W2MoGeSi5 (Cm) by DFT-PBEsol => volume 13.6 Å3/atom
KNbO₂S (P4mm), (001) biaxial strain, ε = +1.5% by DFT-PBE => (001) out-of-plane strain -1.957 %
wurtzite ZnS (P63mc), +2% biaxial strain in the (0001) plane by DFT-PBE => (0001) out-of-plane strain -1.116 %
cubic strontium titanium trioxide (Pm-3m) by PET-OMat-S (machine-learned potential) => bulk modulus B0 169 GPa [observed: bulk modulus = 174 GPa]
ordered W₀.₅Mo₀.₅S₂ (Pm), (001) biaxial strain, ε = +2.25% by PBE+D3(BJ) (remark: doubtful) => me* 0.56 m₀
GeBi2Sb2Te7 (P-3m1), -1% biaxial strain in the (0001) plane by rev-vdW-DF2 => (0001) out-of-plane strain 1.104 %
ordered W₀.₂₅Mo₀.₇₅S₁.₅Se₀.₅ (Pm), uniaxial ε_[010] = +1%, ε⊥ = 0 by r2SCAN+D3(BJ) => hole eff. mass (directional harmonic avg.) 0.742 m₀, energy difference ΔE with respect to the unstrained lattice 1.159 meV/atom, uniaxial stress (+ tensile, − compressive) 2.173 GPa
CdBiO₂Cl (P2₁/m), -1% [001] uniaxial strain by PBE+D3 (remark: doubtful) => hole eff. mass (directional harmonic avg.) 1.421 m₀
Ga₅AlN₆ (R3) by PBEsol0 => theoretical energy gap 4.23 eV
wurtzite cadmium(II) telluride by DFT (LDA) => volume 33.6 Å3/atom [observed: CdTe (F-43m): volume = 34.01 Å³/atom (diffraction)]
KAg₂I₃ (Cmcm) by SevenNet-0 (machine-learned potential) => G_VRH 3.12 GPa, VRH-averaged elastic modulus E 8.42 GPa, Poisson's ratio (Hill) 0.348, aggregate compressional wave velocity VP 1.740 km s⁻¹, transverse wave speed cT in a polycrystalline solid 0.841 km s⁻¹, elastic Debye temperature θD 82.40 K
ordered Hf₁.₅Ti₁.₅N₂ (R32) by DFT-PBEsol => density of states within about 0.2 eV of the Fermi energy 0.405 states/eV per atom